Formula & Space group & System & experimental value & Theory & Theoretical bandgap energy [eV] \\
\hline
In2As4N3Sb3 & P3m1 & - & - & LDA & 0.0 \\
MnPtTe$_{2}$ & Pmma, #51 & uniaxial strain ε = -1% along [100] & - & vdW-DF-cx & 0.0 \\
manganese aluminum (MnAl) & Pm$\bar{3}$m, #221 & strained +4.5% in shear between [110] and [001] & - & LDA & 0.0 \\
WReSe2Te2 & P-6m2, No. 187 & - & - & MS2 & 0.0 \\
As$_{3}$W$_{2}$ & C2/m, #12 & - & band gap 0 eV (metallic, no gap) & r2SCAN+rVV10 & 0.0 \\
ordered Hg$_{0.5}$Zn$_{0.5}$Se & P3m1, #156 & at p = 4.5 GPa & - & PBEsol & 0.0 \\
wurtzite CdS & P63mc & - & band gap 2.42 eV (bulk) & PBEsol & 1.1 \\
AlBiO$_{3}$ & Pm$\bar{3}$m, #221 & cell parameters taken from TiBiO$_{3}$ & - & PBE & 1.1 \\
tetragonal Ruddlesden-Popper Hf$_{2}$O$_{7}$Sr$_{3}$ & - & at p = 7.5 GPa & - & MS2 & 3.9 \\
ordered In$_{0.5}$Ga$_{0.5}$As & P$\bar{4}$m2, #115 & cell parameters taken from InGaP$_{2}$ & In0.5Ga0.5As (alloy, F-43m): band gap 0.72 eV (polycrystal, 300 K, direct, n = 5e16 to 2.5e18 cm-3, photoconductivity) & PBE & 0.3 \\
Ge$_{3}$MoSi$_{3}$W$_{2}$ & Cm, #8 & biaxial ε$_{∥}$ = -0.75%, (001) plane & - & rev-vdW-DF2 & 0.0 \\
In$_{2}$N$_{7}$Sc$_{5}$ & C2/m, #12 & C2/m ordering, 33% unlike pairs & - & RPBE & 0.8 \\